DFT results

At the PET-OMat-S (machine-learned potential) level, VMn<sub>3</sub>Ag<sub>3</sub>Se<sub>8</sub> (R-3m, no. 166) shows a bulk modulus of 54 GPa. At the MN12-L level, BiSr<sub>2</sub>I (R-3m, no. 166) shows a hole mass (harmonic mean over directions) of 0.467 m_e. At the r²SCAN level, Hg<sub>5</sub>Pb<sub>3</sub>Se<sub>8</sub> (P3m1, no. 156) (with the lattice vectors of Pb<sub>3</sub>Hg<sub>5</sub>S<sub>8</sub>) shows a calculated band gap of 0.3 eV. At the MACE-MPA-0 (machine-learned potential) level, CuIr<sub>3</sub>Zr<sub>2</sub>Si<sub>4</sub> (P-4m2, no. 115) ((001) biaxial strain, ε = +3%) shows an energy relative to the unstrained cell of 7.393 meV/atom and a mean in-plane stress, positive in tension of 2.935 GPa. According to MACE-MPA-0+D3(BJ) (machine-learned potential), ordered Al<sub>0.5</sub>Ga<sub>0.5</sub>N (P3m1, no. 156) (uniaxial [11-20] strain of +1.2%) has an energy relative to the unstrained cell of 1.298 meV/atom and a uniaxial stress, positive in tension of 3.150 GPa. At the r²SCAN level, C<sub>6</sub>H<sub>5</sub>FN<sub>2</sub>S<sub>2</sub> (P2<sub>1</sub>/c, no. 14) (remark: doubtful) shows a mean electron mass of 2.87 electron masses. At the r²SCAN level, Ag<sub>4</sub>Y<sub>3</sub>LaO<sub>4</sub> (I4mm, no. 107) shows a lattice constant a of 5.506 Å, a lattice constant c of 15.11 Å, a density of 6.534 g/cm³, a mean distance to the nearest neighbour of 2.452 Å, a shortest distance from Y to its first shell of neighbours of 2.219 Å and a longest distance from Y to its first shell of neighbours of 2.221 Å. At the r²SCAN+D4 level, Bi8SeS5Te6 (Pm) shows a calculated band gap of 0.5 eV. According to MGGAC, potassium pentaselenide (C2/m, no. 12) (at 2 gigapascals) has a hole mass (harmonic mean over directions) of 0.470 m_e. According to vdW-DF, Ge<sub>3</sub>Bi<sub>2</sub>S<sub>6</sub> (R3m, no. 160) (at 0.5 gigapascals) has a density of states within about 0.4 eV of the Fermi level of 0.199 states/eV per atom. At the r²SCAN level, NbSiSe (P4/nmm) (remark: doubtful: it includes the strain energy of another functional's geometry) shows an energy of formation of -0.8 eV per atom. According to r²SCAN, YBO<sub>2</sub>Se (Cmc2<sub>1</sub>, no. 36) (uniaxial [010] strain of +1.2%) has a mean electron mass of 1.63 electron masses. At the PET-OMat-S (machine-learned potential) level, CuIrMnTi (P4<sub>2</sub>/mmc, no. 131) shows a volume of 14 Å³ per atom. At the AK13 level, C<sub>6</sub>H<sub>6</sub>N<sub>2</sub>OSe<sub>2</sub> (P2<sub>1</sub>, no. 4) (with the lattice vectors of C<sub>6</sub>H<sub>6</sub>N<sub>2</sub>OS<sub>2</sub>) shows a calculated smallest direct gap of 1.331 eV. According to r²SCAN, ordered W<sub>1.5</sub>Mo<sub>0.5</sub>CuAl<sub>5</sub> (P4/mmm, no. 123) ((001) biaxial strain, ε = +0.5%) has an energy relative to the unstrained cell of 0.843 meV/atom and a mean in-plane stress, positive in tension of 1.922 GPa. At the GGA-PBEsol level, ordered Cs<sub>2</sub>AuSb<sub>0.5</sub>P<sub>0.5</sub> (Amm2, no. 38) shows a hole mass (harmonic mean over directions) of 0.860 m_e, a shear modulus (Hill average) of 5.40 GPa, a Young's modulus (Hill average) of 14.65 GPa, a Poisson's ratio (Hill average) of 0.356 and a longitudinal speed of sound in a polycrystal of 2.003 km/s. According to PET-OMat-S (machine-learned potential), CuMn<sub>2</sub>Zr<sub>3</sub> (Cmmm, no. 65) has a shear modulus (Hill average) of 41.42 GPa, a Young's modulus (Hill average) of 111.4 GPa, a Poisson's ratio (Hill average) of 0.345, a longitudinal speed of sound in a polycrystal of 4.844 km/s, a transverse speed of sound in a polycrystal of 2.358 km/s and an elastic Debye temperature of 309.1 K. At the AM05 level, In<sub>2</sub>NiCo<sub>2</sub> (R3m, no. 160) shows a density of states within about 0.2 eV of the Fermi level of 1.346 states/eV per atom, a spin polarisation near the Fermi level of -68.49 % and a largest spin moment on one atom of 1.518 μB. At the r²SCAN level, In4Ga2N3As3 (P3m1) (+2.25% biaxial strain in the (0001) plane, other dimensions held) shows a mean distance to the nearest neighbour of 2.286 Å, a shortest distance from As to its first shell of neighbours of 2.411 Å and a longest distance from As to its first shell of neighbours of 2.700 Å. At the r²SCAN level, NiRh<sub>5</sub>Fe<sub>2</sub> (I4/mmm, no. 139) (remark: doubtful) shows an energy of formation of -0.1 eV per atom. At the PET-MAD-S 1.6 (machine-learned potential) level, B2 RhAl (Pm-3m) (+1% biaxial strain in the (110) plane) shows an energy relative to the unstrained cell of 2.868 meV/atom and a mean in-plane stress, positive in tension of 3.384 GPa. According to MGGAC, germanium(IV) fluoride (C2/c, no. 15) has a mean electron mass of 0.71 electron masses. At the AM05 level, Si<sub>3</sub>NbC<sub>2</sub>N<sub>2</sub> (R3m, no. 160) (remark: doubtful: it includes the strain energy of another functional's geometry) shows an energy of formation of -0.2 eV per atom. According to GGA-PBEsol, Sr2NI (R-3m) has a calculated smallest direct gap of 1.845 eV. At the MACE-MPA-0 (machine-learned potential) level, IrCo<sub>7</sub>Ti<sub>8</sub> (I4/mmm, no. 139) (at 16 gigapascals) shows a volume of 12 Å³ per atom. According to r²SCAN+SOC, Zr3TiC2Sn2 (P3m1) (+3.6% uniaxial strain along [11-20]) has a density of states within about 0.2 eV of the Fermi level of 0.409 states/eV per atom. At the HSE06+D3(BJ) level, TiBrI2 (Ama2) (+3% uniaxial strain along [010]) (remark: doubtful) shows a calculated band gap of 0.8 eV. According to HSE06+D3, SiCl<sub>3</sub> (R-3, no. 148) (+1.5% [1-100]/[11-20] shear strain) (remark: doubtful: the k-points may have missed a band edge, or a crossing of bands) has a calculated smallest direct gap of 6.591 eV. According to GGA-PBEsol, Cu4In4Se7S (Imm2) has an energy of formation of -0.4 eV per atom. At the SG4 level, U<sub>4</sub>B<sub>3</sub>C<sub>5</sub> (Pmm2, no. 25) (uniaxial [100] strain of +2.4%) shows a density of states within about 0.4 eV of the Fermi level of 1.205 states/eV per atom. At the r²SCAN level, GaCr (Pm-3m, no. 221) (uniaxial [111] strain of +0.8%) shows a volume of 15 Å³ per atom. As measured, unstrained GaCr (R-3m) has a volume of 13.78 Å³/atom (diffraction). According to DFT-LDA, InTl<sub>2</sub>Br<sub>4</sub>Cl (I4mm, no. 107) has a mean electron mass of 0.56 electron masses.